Simulation summary

formula & space group & functional & atomic volume [Å3/atom] & measured \\
\hline
β-W & - & MACE-MPA-0 (machine-learned potential) & 16.2 & volume = 16.42 Å³/atom (diffraction) \\
Pd$_{2}$Si & P$\bar{6}$2m, hexagonal & MACE-MPA-0 (machine-learned potential) & 14.5 & volume = 13.94 Å³/atom (diffraction) \\
As$_{2}$Hf$_{2}$IrRh & P$\bar{4}$m2, tetragonal & PET-OMat-S+D3(BJ) (machine-learned potential) & 18.4 & - \\
TiCl2 & Fmm2 & rev-vdW-DF2 & 19.3 & - \\